Simulation summary

When Hf3NbN4 (space group C2/c) is calculated with optPBE-vdW, the D(E) averaged from about 0.4 eV below to about 0.4 eV above EF is 0.308 states/eV per atom.
We ran LAK on YSc₄Pt₅ intermetallic (space group P4/mmm, tetragonal) (remark: doubtful) and found that its D(E) averaged from about 0.2 eV below to about 0.2 eV above EF is 0.421 states/eV per atom.
We ran r²SCAN on barium silicide (BaSi₂) (space group P6/mmm, hexagonal) and found that its unit-cell parameter a is 4.118 Å, its c is 5.116 Å, its mass per unit volume is 4.277 g/cm3 and its mean nearest-neighbour distance is 2.749 Å. Experimentally, it has a = 4.39, c = 4.83 Å (diffraction). Experimentally, BaSi2 (orthorhombic BaSi2 type, Pnma) has a density of 3.54 g/cm³.
We ran PET-OMAD-S+D3(BJ) (machine-learned potential) on Ga₂In₂SSe₃ (space group Pm, monoclinic) (-1.2% (001) biaxial strain) and found that its volume is 23.9 Å^3/atom.
We ran r²SCAN on Ge₄HfNb₄Ti₂Zr (space group Amm2, orthorhombic) (uniaxial [100] strain of +2%) and found that its calculated energy gap is 0.00 eV.
We ran LDA on MoSSe₅Ti₂ (space group P3m1, trigonal) and found that its D(E) averaged from about 0.2 eV below to about 0.2 eV above EF is 0.345 states/eV per atom.
When barium indium antimonide (BaIn₄Sb₂) (space group C2/m, monoclinic) (+1.5% shear, axes [001] and [010]) is calculated with HSE06, the calculated energy gap is 0.00 eV.
We ran r²SCAN on MnFe2PdPt2 (space group P4mm) (remark: not the ground state) and found that its volume is 14.2 Å^3/atom.
We ran MS-B86bl on titanium niobium carbide (TiNb₂C₂) (space group P4/mbm, tetragonal) (remark: doubtful: it includes the strain energy of another functional's geometry) and found that its heat of formation is -0.39 eV atom⁻¹.
When NiAu₅Ag₂ intermetallic (space group I4/mmm, tetragonal) is calculated with vdW-DF-C09, the D(E) averaged from about 0.2 eV below to about 0.2 eV above EF is 0.407 states/eV per atom.
When manganese oxide (MnO) (space group P6₃mc, hexagonal) (at the lattice parameters of CdO) is calculated with TM, the highest spin moment of any atom is 4.500 μ_B. As measured, unstrained MnO (phase not stated) has an ordered moment of 4.58 μB (for Mn, type-II antiferromagnetic phase).
We ran r²SCAN on Co₂AgRu₄ intermetallic (space group Imm2, orthorhombic) (remark: doubtful: it includes the strain energy of another functional's geometry) and found that its heat of formation is 0.31 eV atom⁻¹.
When TlBi intermetallic (space group I4/m, tetragonal) is calculated with r²SCAN, the mass per unit volume is 10.47 g/cm3, the mean nearest-neighbour distance is 3.237 Å, the unit-cell parameter a is 12.47 Å, the c is 3.372 Å and the average nearest-neighbor distance at the 9-coordinate Tl site is 3.448 Å.
We ran LDA on cesium rubidium potassium phosphide (Cs₄RbKP₂) (space group P6̄m2, hexagonal) and found that its heat of formation is -0.38 eV atom⁻¹.
We ran r²SCAN on AuCd2InS4 (space group I-42m) and found that its frequency of the lowest Γ-point optical mode (negative values denote imaginary frequencies) is -29.06 cm⁻¹.
When C₄H₁₀N₂O₂ (space group Pnma, orthorhombic) (-0.8% (100) biaxial strain) is calculated with PBEsol+D3(BJ), the me* is 2.18 mₑ.
We ran GLLB-SC on Br₂HfS₂ (space group C2/m, monoclinic) and found that its calculated smallest direct gap is 2.837 eV.
When C₈Si₅W₃ (space group P3m1, trigonal) is calculated with SevenNet-l3i5 (machine-learned potential), the volume is 11.3 Å^3/atom.
We ran PBEsol on La3TiO4Cl5 (space group Pnma) (-3% biaxial strain in the (100) plane, other dimensions held) and found that its me* is 1.96 mₑ.
When Al₁₀MoNb₂Pt₂W (space group Fmm2, orthorhombic) (at 5 GPa) is calculated with PBEsol+DMFT, the calculated energy gap is 0.00 eV.
We ran rSCAN on SnS (space group P21/m) (-1% biaxial strain in the (001) plane) (remark: doubtful: the gap is so narrow that the bands may be inverted) and found that its me* is 0.21 mₑ. As measured, unstrained SnS (Pnma) has an electron mass of 0.45 m_e (density-of-states, approximate).
We ran sX-LDA on FNTh (space group R3̄m, rhombohedral) and found that its calculated smallest direct gap is 2.886 eV. Experiment gives it a band gap of 3.0 eV (approximate experimental value).
When titanium niobium carbide (TiNb₃C₄) (space group Pmm2, orthorhombic) is calculated with PBEsol, the heat of formation is -0.30 eV atom⁻¹.
We ran r²SCAN on Ge₂Hf₂SiTi₃Zr (space group Amm2, orthorhombic) and found that its mass per unit volume is 8.017 g/cm3, its mean nearest-neighbour distance is 2.664 Å, its unit-cell parameter a is 3.713 Å, its b is 12.17 Å, its c is 7.013 Å and its average nearest-neighbor distance at the 11-coordinate Hf site is 2.970 Å.
When HfPt7 (space group Fm-3m) is calculated with PBEsol, the D(E) averaged from about 0.2 eV below to about 0.2 eV above EF is 1.014 states/eV per atom.
When C₆Cl₄F₈N₂O₆ (space group P1̄, triclinic) is calculated with rVV10, the heat of formation is -0.81 eV atom⁻¹.
When ordered Cd₀.₆₂₅Hg₀.₃₇₅S (space group P3m1, trigonal) (P3m1 ordering, 25% unlike pairs) is calculated with PBEsol, the onset of the high-absorption region (α ≥ 10/μm) is 2.203 eV, the power reflection coefficient at 589 nm is 23.45 %, the n(589 nm) is 2.801, the k (589 nm) is 0.434, the n(193 nm) is 2.517 and the k (193 nm) is 1.953.
We ran HSE12s on C₂H₆Zn (space group P2₁/c, monoclinic) (at 4 GPa) (remark: doubtful) and found that its hole conductivity effective mass (directional harmonic mean) is 1.585 mₑ.
When BiAlBr6 (space group R-3) is calculated with PBEsol, the volume is 28.7 Å^3/atom. When BiAlBr6 (P-1) is measured, the volume is 33.22 Å³/atom (diffraction).
We ran HSE06 on HgISbSe₂ (space group C2/m, monoclinic) and found that its mass per unit volume is 6.367 g/cm3, its mean nearest-neighbour distance is 2.658 Å, its unit-cell parameter a is 15.01 Å, its b is 4.172 Å, its c is 10.12 Å and its conventional unit-cell parameter β is 91.04 deg.
When La2YAg (space group I4/mmm) is calculated with PET-OMat-S (machine-learned potential), the frequency of the lowest Γ-point optical mode (negative values denote imaginary frequencies) is 53.36 cm⁻¹.
We ran HSE06 on silver aluminum lead sulfide (AgAlPbS₄) (space group C2, monoclinic) and found that its calculated energy gap is 1.08 eV.